We ran DFT (PBE) on Cs2AuMnCl6 (P-3m1) (at a pressure of 2 GPa) and found that its length of lattice vector a is 7.102 Å, its c lattice constant is 6.180 Å, its mass density is 4.493 g/cm³, its nearest-neighbor distance averaged over all atoms is 2.710 Å, its shortest Au–neighbor distance in the first coordination shell is 2.654 Å and its maximum distance from Au to its first-shell neighbors is 2.654 Å.

When In2PAs (P3m1) is calculated with DFT-LDA, the length of lattice vector a is 4.190 Å, the c lattice constant is 20.55 Å, the mass density is 5.350 g/cm³ and the nearest-neighbor distance averaged over all atoms is 2.554 Å.

When rhombohedral Al4C3 is calculated with DFT-LDA, the length of lattice vector a is 3.312 Å, the c lattice constant is 24.77 Å, the mass density is 3.048 g/cm³ and the nearest-neighbor distance averaged over all atoms is 1.950 Å. In experiments on Al4C3 (R-3m), a = 3.338, c = 25.117 Å (D7_1) and the density is 2.95 g/cm³ (hexagonal, 298 K).

When TiGe2O6 (C2) is calculated with DFT (PBEsol), the length of lattice vector a is 9.505 Å, the b is 4.976 Å, the c lattice constant is 5.767 Å, the mass density is 3.522 g/cm³, the nearest-neighbor distance averaged over all atoms is 1.753 Å and the ∠(a, c) of the conventional cell is 91.48 degrees.

We ran DFT (PBEsol) on orthorhombic PtSi (biaxial ε∥ = -1.5%, (001) plane) and found that its length of lattice vector a is 5.501 Å, its b is 3.553 Å, its c lattice constant is 6.003 Å, its mass density is 12.63 g/cm³, its nearest-neighbor distance averaged over all atoms is 2.416 Å and its shortest Si–neighbor distance in the first coordination shell is 2.416 Å. Experiment gives PtSi (Pnma) a = 5.61, b = 3.6, c = 5.95 Å (powder, X-ray diffraction, on the paper's own axes). Experiment gives unstrained PtSi (orthorhombic, Pnma) a density of 12.47 g/cm³.

We ran DFT (PBE) on Si2GeSn (R3m) and found that its length of lattice vector a is 4.110 Å, its c lattice constant is 20.33 Å, its mass density is 4.145 g/cm³ and its nearest-neighbor distance averaged over all atoms is 2.473 Å.

When Ta5TiC3Si3 (Cm) is calculated with DFT (PBEsol), the length of lattice vector a is 19.34 Å, the b is 3.129 Å, the c lattice constant is 5.534 Å, the mass density is 10.91 g/cm³, the nearest-neighbor distance averaged over all atoms is 2.236 Å and the ∠(a, c) of the conventional cell is 102.9 degrees.

When Te (P4/mmm) is calculated with DFT (PBEsol), the length of lattice vector a is 3.157 Å, the c lattice constant is 3.136 Å, the mass density is 6.779 g/cm³ and the nearest-neighbor distance averaged over all atoms is 3.136 Å. As measured, Te (rhombic) has a density of 6.24 g/cm³ (293 K).

We ran DFT (PBEsol) on Ag9InSnBi (Amm2) (-0.75% uniaxial strain parallel to [100]) and found that its length of lattice vector a is 4.149 Å, its b is 5.999 Å, its c lattice constant is 17.85 Å, its mass density is 10.56 g/cm³, its nearest-neighbor distance averaged over all atoms is 2.908 Å and its shortest Ag–neighbor distance in the first coordination shell is 2.881 Å.

We ran PBE+D3(BJ) on W2S3Se (P3m1) and found that its length of lattice vector a is 3.184 Å, its c lattice constant is 12.29 Å, its mass density is 8.352 g/cm³, its nearest-neighbor distance averaged over all atoms is 2.430 Å, its shortest Se–neighbor distance in the first coordination shell is 2.527 Å and its maximum distance from Se to its first-shell neighbors is 2.527 Å.

We ran DFT (PBE) on In3PSb2 (I-4m2) (biaxial ε∥ = +1.5%, (001) plane) and found that its length of lattice vector a is 4.603 Å, its c lattice constant is 18.90 Å, its mass density is 5.132 g/cm³, its nearest-neighbor distance averaged over all atoms is 2.763 Å, its shortest In–neighbor distance in the first coordination shell is 2.676 Å and its maximum distance from In to its first-shell neighbors is 2.850 Å.

We ran DFT (PBEsol) on KLiTe2 (P63/mmc) (at 3 GPa) and found that its length of lattice vector a is 4.647 Å, its c lattice constant is 12.79 Å, its mass density is 4.183 g/cm³, its nearest-neighbor distance averaged over all atoms is 2.932 Å, its shortest Li–neighbor distance in the first coordination shell is 3.011 Å and its maximum distance from Li to its first-shell neighbors is 3.011 Å.

We ran DFT (PBEsol) on MgNiCr4O8 (F-43m) (biaxial ε∥ = +2.4%, (111) plane) and found that its length of lattice vector a is 8.362 Å, its mass density is 4.766 g/cm³, its nearest-neighbor distance averaged over all atoms is 1.977 Å, its shortest O–neighbor distance in the first coordination shell is 1.953 Å, its maximum distance from O to its first-shell neighbors is 2.008 Å and its ε⊥ (normal to the (111) plane) is -2.248 %.

We ran rev-vdW-DF2 on WMo3Se6Te2 (P3m1) (-1% uniaxial strain parallel to [1-100]) and found that its length of lattice vector a is 3.335 Å, its c lattice constant is 26.65 Å, its mass density is 7.719 g/cm³, its nearest-neighbor distance averaged over all atoms is 2.569 Å, its shortest Se–neighbor distance in the first coordination shell is 2.534 Å and its maximum distance from Se to its first-shell neighbors is 2.558 Å.

We ran DFT (PBEsol) on FeF2 (P42/mnm) (-1% uniaxial strain along [110]) (remark: not the ground state) and found that its length of lattice vector a is 4.968 Å, its c lattice constant is 2.846 Å, its mass density is 4.438 g/cm³, its nearest-neighbor distance averaged over all atoms is 2.009 Å, its shortest Fe–neighbor distance in the first coordination shell is 2.002 Å and its maximum distance from Fe to its first-shell neighbors is 2.075 Å. When unstrained FeF2 (rutile, P42/mnm) is measured, a = 4.697, c = 3.309 Å and the density is 4.28 g/cm³.

We ran DFT (PBE) on In4Ga3PAs6 (R3m) and found that its length of lattice vector a is 4.222 Å, its c lattice constant is 72.54 Å, its mass density is 5.111 g/cm³, its nearest-neighbor distance averaged over all atoms is 2.548 Å, its shortest In–neighbor distance in the first coordination shell is 2.576 Å and its maximum distance from In to its first-shell neighbors is 2.676 Å.

When WVSn2S8 (C2/m) (-0.75% uniaxial strain parallel to [010]) is calculated with DFT (PBEsol), the length of lattice vector a is 12.30 Å, the b is 7.532 Å, the c lattice constant is 6.552 Å, the mass density is 4.667 g/cm³, the nearest-neighbor distance averaged over all atoms is 2.397 Å and the shortest Sn–neighbor distance in the first coordination shell is 2.601 Å.

When Pb5Se2Te3 (C2/m) (biaxial ε∥ = +1%, (001) plane) is calculated with DFT (PBEsol), the length of lattice vector a is 14.23 Å, the b is 6.391 Å, the c lattice constant is 9.947 Å, the mass density is 8.214 g/cm³, the nearest-neighbor distance averaged over all atoms is 3.098 Å and the shortest Te–neighbor distance in the first coordination shell is 3.167 Å.

We ran DFT (PBE) on BaSrTi2O6 (P4mm) and found that its length of lattice vector a is 3.967 Å, its c lattice constant is 8.195 Å, its mass density is 5.366 g/cm³ and its nearest-neighbor distance averaged over all atoms is 2.081 Å.

When Hf2TiRuN4 (Pmmm) is calculated with DFT (PBE), the length of lattice vector a is 3.162 Å, the b is 4.445 Å, the c lattice constant is 6.171 Å, the mass density is 10.76 g/cm³ and the nearest-neighbor distance averaged over all atoms is 2.186 Å.

We ran DFT (PBE) on ZnSiPBi (R3m) (at a pressure of 2 GPa) and found that its length of lattice vector a is 3.999 Å, its c lattice constant is 20.96 Å, its mass density is 5.723 g/cm³, its nearest-neighbor distance averaged over all atoms is 2.428 Å, its shortest P–neighbor distance in the first coordination shell is 2.322 Å and its maximum distance from P to its first-shell neighbors is 2.403 Å.

When SrSnPb2 (P4/mmm) (at 1 GPa) is calculated with r2SCAN meta-GGA, the length of lattice vector a is 4.922 Å, the c lattice constant is 4.916 Å, the mass density is 8.655 g/cm³, the nearest-neighbor distance averaged over all atoms is 3.478 Å, the shortest Pb–neighbor distance in the first coordination shell is 3.478 Å and the maximum distance from Pb to its first-shell neighbors is 3.481 Å.

When TlKPb2I6 (P4/mmm) is calculated with DFT (PBEsol), the length of lattice vector a is 6.201 Å, the c lattice constant is 12.47 Å, the mass density is 4.915 g/cm³ and the nearest-neighbor distance averaged over all atoms is 3.342 Å.

We ran rev-vdW-DF2 on CoAgTe4 (P2/m) (biaxial ε∥ = -0.75%, (001) plane) and found that its length of lattice vector a is 5.166 Å, its b is 3.894 Å, its c lattice constant is 7.352 Å, its mass density is 7.615 g/cm³, its nearest-neighbor distance averaged over all atoms is 2.598 Å and its shortest Co–neighbor distance in the first coordination shell is 2.543 Å.